Calculated properties

r2SCAN+rVV10 gives PdSCl2 [P-1] an electron density-of-states effective mass of 6.1 mₑ, a Nc at room temperature of 3.8e+20 cm^-3, an energy difference between the first and second conduction bands of 0.01 eV, a mh of 3.4 mₑ, a density of states effective mass of holes of 10 mₑ and an effective DOS Nv (T = 300 K) of 8e+20 cm^-3.
r2SCAN+U predicts that Mn3CaO5 [P21/m, No. 11] has an average QTAIM atomic volume of Ca of 11.1 Å³, an average QTAIM atomic volume of Mn of 8.6 Å³ and an average QTAIM atomic volume of O of 12.4 Å³.
r²SCAN gives Sr3In9Al2 [Immm] a Sr 4d contribution to N(EF) in states per eV per Sr atom of 0.35, an In 5s contribution to N(EF) in states per eV per In atom of 0.080, an In 5p contribution to N(EF) in states per eV per In atom of 0.27 and an Al 3p contribution to N(EF) in states per eV per Al atom of 0.25.
r²SCAN gives the 193Ir Mössbauer parameters of Ga6Ir4Y [P-6m2, No. 187] an average isomer shift relative to Ir metal of 0.52 mm/s.
r²SCAN predicts that Cu3AuZn6 [P21/m] has a Cu 3d contribution to N(EF) in states per eV per Cu atom of 0.074, an Au 5d contribution to N(EF) in states per eV per Au atom of 0.061 and a Zn 3d contribution to N(EF) in states per eV per Zn atom of 0.006.
r2SCAN+SOC gives LaHSe [P63/mmc, No. 194] a VB spin splitting of 0.00 meV, a linear spin-splitting coefficient for holes of 0.00 eV Å, a conduction-band spin splitting Δc of 0.00 meV and a coefficient α of the linear-in-k spin splitting in the conduction band of 0.00 eV Å.
r2SCAN+rVV10 predicts that ammonium pentaborate tetrahydrate (NH4B5O6(OH)4·2H2O) [Aea2, No. 41] has an effective mass of electrons along the crystallographic b axis of 0.57 mₑ, a me* along c of 0.57 mₑ and a me* along a of 0.65 mₑ.
r²SCAN predicts that PtZrBa [P4/nmm, No. 129] has a real dielectric function ε1(633 nm) of -0.19 and an imaginary part of the dielectric constant at a wavelength of 633 nm of 12.
r²SCAN predicts that Pt3PdNi3 [R-3, No. 148] has a DOS(EF) (with SOC) of 1.03 per eV per atom.
r²SCAN predicts that MgAu2F8 [P21/c] has an elastic stiffness constant C46 of 1.7 GPa.
r2SCAN+rVV10 predicts that Nb6YKBr18 [R3, No. 146] has a K 3p electron count per atom (filled states) of 6.0, a band center ε_3p − E_VBM of occupied K states of -14.32 eV, an Y 4d electron count per atom (filled states) of 1.6, a Nb 4d electron count per atom (filled states) of 4.0, a band center ε_4d − E_VBM of occupied Nb states of -2.82 eV and a Br 4p electron count per atom (filled states) of 5.3.
r²SCAN gives SnLi2P2O7 [P-1, No. 2] a formation energy per atom of -2.3 eV/atom.
r²SCAN gives BaLaB2O6 [R-3, No. 148] an Im ε_inter at ħω = 0.5 eV of 0.03, an Im ε_inter at ħω = 0.75 eV of 0.07, an Im ε_inter at ħω = 1 eV of 1.9, an Im ε_inter at ħω = 1.25 eV of 3.9, an Im ε_inter at ħω = 1.5 eV of 2.8 and an Im ε_inter at ħω = 2 eV of 0.47.
r2SCAN+rVV10 shifted to the HSE06 gap gives InNa2AsTe4 [P2/m, No. 10] a calculated onset energy in excess of the band gap Eg of 0.97 eV, a direct absorption edge (α = 10 μm⁻¹) of 1.80 eV, a direct optical absorption coefficient α at λ = 589 nm of 37 per μm and a limiting efficiency of a 0.5-micrometre-thick solar cell based on the direct absorption spectrum of 7.4 %.
r²SCAN predicts that ordered AgGa0.25Al1.75 [P-3m1, No. 164] has a plasma frequency of 6.68 eV, an rms electron group velocity at EF of 9.41 ×10⁵ m/s, an interconnect figure of merit ρλ of 11.6 ×10⁻¹⁶ Ω m², a min. plasma freq. of 4.86 eV, a ħω_p (max) of 7.43 eV and a ρ × λ (best axis) of 9.68 ×10⁻¹⁶ Ω m².
r²SCAN gives Ir2Mg4GeSi [P-6m2, No. 187] an optical absorption per unit volume of a small spherical particle in water between 400 and 700 nm of 17 μm²/μm³ and an optical absorption per unit volume of a small spherical particle in water between 700 and 1350 nm of 4.7 μm²/μm³.
r2SCAN+rVV10 gives C16H19NO4 [P21, No. 4] an effective mass of electrons along the crystallographic b axis of 17 mₑ.
r2SCAN+rVV10 gives CsAlCl4 [Pnma] a bandgap pressure coefficient αP of 120 meV/GPa, a calculated derivative of the band gap with respect to ln V of -1.61 eV, a calculated direct band gap deformation potential ∂Eg,dir/∂ln V of -1.61 eV and a bulk modulus of elasticity of 13.4 GPa.
r2SCAN+rVV10 predicts that Mo3K2As3 [P-6m2, No. 187] has a volume per atom of 24 Å3/atom.
r²SCAN gives Hg3AgSbO6 [R-3c, No. 167] an elastic stiffness constant C11 of 81.3 GPa, an elastic stiffness constant C12 of 32.0 GPa, an elastic stiffness constant C13 of 31.7 GPa, an elastic stiffness constant C33 of 111 GPa, an elastic stiffness constant C44 of 20.5 GPa and an elastic stiffness constant C14 of -2.2 GPa.
r²SCAN gives ZrTaNb2Co2 [Fmm2] an average QTAIM atomic volume of Zr of 14.2 Å³, an average QTAIM atomic volume of Ta of 18.2 Å³, an average QTAIM atomic volume of Nb of 16.6 Å³ and an average QTAIM atomic volume of Co of 15.1 Å³.
r²SCAN predicts that LaNiPd [Immm] has a magnetic moment of 0.0 μB/atom.
r2SCAN+U gives inverse spinel Ga2NiO4 [P4122, No. 91] a K/μ of 2.28, a longitudinal wave speed cL of 7.39 km s⁻¹, a transverse sound velocity of 3.89 km s⁻¹, a vm of 4.35 km s⁻¹, a ΘD of 599 K and a minimum lattice thermal conductivity of 1.8 W/(m K).
r²SCAN gives rock-salt TaC [Fm-3m] a plasma frequency of 8.48 eV, an rms electron group velocity at EF of 10.1 ×10⁵ m/s and an interconnect figure of merit ρλ of 6.96 ×10⁻¹⁶ Ω m². Experimentally, it has a plasma energy of 7.9 eV (fit to optical phase data).